* TaNbVN3 (space group P-6), -3% biaxial strain in the (0001) plane: DFT-PBE unit-cell parameter a 4.979 Å, unit-cell parameter c 2.886 Å, D_calc 9.830 g/cm^3, average nearest-neighbor distance ⟨d_NN⟩ 2.028 Å, minimum distance from V to its nearest neighbors 2.073 Å, longest center-to-vertex distance in the V coordination polyhedron 2.073 Å
* W2Mo2GeSi7 (space group P4mm): rev-vdW-DF2 calculated electronic band gap 0.00 eV
* HfZrN (space group Pm): SCAN (remark: doubtful: it includes the strain energy of another functional's geometry) E_f -1.37 eV atom⁻¹
* Nb3Se4 (space group P63/m), on the lattice of Nb3Te4: r2SCAN+SOC calculated electronic band gap 0.00 eV [measured: unstrained Nb3Se4 (Nb3Te4 type, P63/m): band gap 0 eV (a metal, no gap)]
* B₂S₂Te (space group I4₁md): HSE06@PBE calculated lowest direct band-gap energy E_dir 2.719 eV
* AlCu (space group P4/mmm), -0.75% uniaxial strain along [110]: EAM (force field) (remark: doubtful: it relaxed to a cell whose proportions differ from the given one's by over 8%) lowest optical phonon frequency at Γ (imaginary shown as negative) 251.7 1/cm
* CuPt-ordered In₀.₅Ga₀.₅Sb, P = 4 GPa: MACE-MPA-0 (machine-learned potential) lowest optical phonon frequency at Γ (imaginary shown as negative) 31.89 1/cm
* Heusler Co₂MnGa (space group Fm3̄m), -1.5% uniaxial strain parallel to [110]: DFT-PBE calculated electronic band gap 0.00 eV [measured: unstrained Co2MnGa (L2_1 full Heusler, Fm-3m): band gap 0 eV (metallic, no gap)]